Sr₂Ag₂ZrS₅ (space group C2/m, monoclinic), (010) slab, 7.7 Å thick
functional: HSE06
theoretical smallest valence-to-conduction band gap at the same k-point: 2.930 eV

NaO₂Cl (space group C2/c, monoclinic)
functional: HISS
theoretical smallest valence-to-conduction band gap at the same k-point: 5.343 eV

ZrSe₂ (zirconium diselenide) (space group R-3m, rhombohedral), 2D sheet, 3L
functional: r2SCAN+D3(BJ)
theoretical smallest valence-to-conduction band gap at the same k-point: 1.403 eV
lab value: bulk ZrSe2 (P-3m1): smallest direct gap 1.61 eV

InGaTe₃ (space group C2, monoclinic), (100) slab, 12.8 Å thick
functional: HSE06
theoretical smallest valence-to-conduction band gap at the same k-point: 0.737 eV

InTaO₄ (indium tantalate) (space group C2/m, monoclinic), (001) slab, 13.2 Å thick
functional: HSEsol
theoretical smallest valence-to-conduction band gap at the same k-point: 4.402 eV

FeAsTe (space group P2₁/c, monoclinic), (100) slab, 11.2 Å thick
functional: HSE06
theoretical smallest valence-to-conduction band gap at the same k-point: 1.493 eV

Ga₂Te₅ (digallium pentatelluride) (space group Cmc2₁, orthorhombic), 2D sheet, 1-layer-thick film
functional: HSE06+D3
theoretical smallest valence-to-conduction band gap at the same k-point: 1.658 eV
lab value: Ga2Te5 (I4/m): smallest direct gap 1.36 eV (film, optical absorption corrected for scattering)

Cs2Sb2Al2O7 (space group P-3m1), (10-10) surface, 9.9 Å film
functional: HSE06
theoretical smallest valence-to-conduction band gap at the same k-point: 2.130 eV

scheelite-type lutetium orthovanadate (space group I4₁/a, tetragonal), (101) slab, 13.5 Å thick
functional: HSE06
theoretical smallest valence-to-conduction band gap at the same k-point: 4.542 eV
lab value: bulk LuVO4 (I41/amd): band gap 3.8 eV (single crystal)

MgCd₂SSe₂ (space group Imm2, orthorhombic), (010) slab, 12.6 Å thick
functional: r2SCAN
theoretical smallest valence-to-conduction band gap at the same k-point: 2.164 eV

HfSiC₂ (space group Pmc2₁, orthorhombic), (010) slab, 6.2 Å thick
functional: HSE06
theoretical smallest valence-to-conduction band gap at the same k-point: 1.368 eV

Sr₂SiO₄ (strontium orthosilicate) (space group Fddd, orthorhombic), (010) slab, 5.1 Å thick
functional: HISS
theoretical smallest valence-to-conduction band gap at the same k-point: 4.840 eV

low cristobalite (silica), (001) slab, 5.3 Å thick
functional: GW (G0W0@r2SCAN)
theoretical smallest valence-to-conduction band gap at the same k-point: 7.754 eV
lab value: bulk SiO2 (P42/mnm): optical gap 8.75 eV (single crystal, 290 K, optical absorption threshold)

Ag₂HgSiSeTe₃ (space group Cm, monoclinic), (010) slab, 4.4 Å thick
functional: HISS
theoretical smallest valence-to-conduction band gap at the same k-point: 2.679 eV

BiSO₃F (space group P2₁/m, monoclinic)
functional: HSE06
theoretical smallest valence-to-conduction band gap at the same k-point: 4.511 eV

BaO₃ (space group Aea2, orthorhombic), (010) slab, 10.7 Å thick
functional: HSEsol+SOC
theoretical smallest valence-to-conduction band gap at the same k-point: 4.256 eV

CaHfO3 (space group R-3)
functional: PBEsol
theoretical smallest valence-to-conduction band gap at the same k-point: 5.053 eV

Ge₄SSe₃ (space group P2₁/m, monoclinic), 2D sheet, 2L
functional: LDA
theoretical smallest valence-to-conduction band gap at the same k-point: 1.095 eV

Ba₂Nb₂O₇ (space group C2/m, monoclinic), (110) slab, 12.4 Å thick
functional: HSE06
theoretical smallest valence-to-conduction band gap at the same k-point: 5.561 eV

LiBa₂AlS₄ (space group P2₁/m, monoclinic), (100) slab, 13.7 Å thick
functional: HSE03
theoretical smallest valence-to-conduction band gap at the same k-point: 2.798 eV

GaAl₂As₃ (space group Cmc2₁, orthorhombic), (100) slab, 12.0 Å thick
functional: PBEsol
theoretical smallest valence-to-conduction band gap at the same k-point: 1.637 eV

Al₂O₃ (alumina) (space group P2₁/c, monoclinic), (010) slab, 18.0 Å thick
functional: HSE12s
theoretical smallest valence-to-conduction band gap at the same k-point: 5.226 eV
lab value: bulk Al2O3 (α, R-3c): band gap 8.7 eV (single crystal)

wolframite-type zinc molybdate
functional: HISS
theoretical smallest valence-to-conduction band gap at the same k-point: 4.468 eV
lab value: band gap 3.22 eV (wolframite)

CdAs₂ (cadmium diarsenide) (space group P4₁2₁2, tetragonal), (001) slab, 10.3 Å thick
functional: HISS
theoretical smallest valence-to-conduction band gap at the same k-point: 2.133 eV

Na₂TlPO₄ (space group I-42m, tetragonal)
functional: HISS+SOC
theoretical smallest valence-to-conduction band gap at the same k-point: 5.008 eV

In₂ZrCl₆ (space group C2/m, monoclinic), (001) slab, 22.9 Å thick
functional: HSE06
remark: doubtful: the cell may not be fully relaxed
theoretical smallest valence-to-conduction band gap at the same k-point: 3.692 eV

Ga₂AlBAs₄ (space group Cm, monoclinic), (010) slab, 7.7 Å thick
functional: r2SCAN
theoretical smallest valence-to-conduction band gap at the same k-point: 1.403 eV

TiSiO₄ (titanium orthosilicate) (space group P-42₁m, tetragonal), (100) slab, 6.6 Å thick
functional: HSE12
theoretical smallest valence-to-conduction band gap at the same k-point: 4.577 eV

KZrF5 (space group Immm), (001) surface, 4.6 Å film
functional: HSE06
theoretical smallest valence-to-conduction band gap at the same k-point: 8.033 eV

LaTl5Te4 (space group C2/m), (010) surface, 9.2 Å film
functional: HSE06
theoretical smallest valence-to-conduction band gap at the same k-point: 1.700 eV

MgAc2O4 (space group I4/mmm)
functional: LDA
theoretical smallest valence-to-conduction band gap at the same k-point: 2.561 eV

Lu₂MoO₆ (space group I-42m, tetragonal), (101) slab, 11.6 Å thick
functional: HISS
theoretical smallest valence-to-conduction band gap at the same k-point: 5.412 eV